DFT results

Compound, Symmetry, Case, experiment, Method, Remark, Result
SnPtSe4, -, "isolated sheet, +2.4% uniaxial strain in its plane, at right angles to a shortest lattice vector, other dimensions held", -, LDA, -, ionization potential (IP) 5.60 eV
tetragonal ordered Ag2Sb0.75As0.25, No. 99, -, -, PBEsol, -, volumetric mass density 9.156 g/cm^3; average distance from each atom to its closest neighbor 2.763 Å; lattice parameter along the a axis 4.207 Å; c-axis lattice parameter 13.36 Å; mean distance between the Ag site and its first-shell neighbors 2.910 Å
trigonal ordered PbSe0.5Te0.5, No. 156, on the lattice of Hg2SeTe, -, PET-OMat-S (machine-learned potential), without LO-TO splitting, highest-frequency Γ mode without LO–TO splitting 131 cm^-1
wolframite-type ScNbO4, P2/c, -, "band gap 4.8 eV (monoclinic wolframite-type, powder, UV-vis diffuse reflectance)", PBE, -, calculated minimum direct band gap 3.534 eV
Ti6ZnSn, P-6m2, +1% biaxial strain in the (11-20) plane, -, PBEsol, -, atomic volume 16.7 Å³/atom
TaNb3C4, Imm2, on the lattice of TaNb3N4, -, r²SCAN, -, calculated VBM–CBM gap 0.00 eV
trigonal GaAlBAs3, No. 156, +0.8% biaxial strain in the (0001) plane, -, SevenNet-0 (machine-learned potential), -, atomic volume 20.2 Å³/atom
cubic NdGa3, No. 221, -1.6% biaxial strain in the (001) plane, -, PBEsol, "doubtful: differences from other cells or methods may come from unequal k-meshes, smearings or other settings", largest local spin magnetic moment μ_spin 3.156 μ_B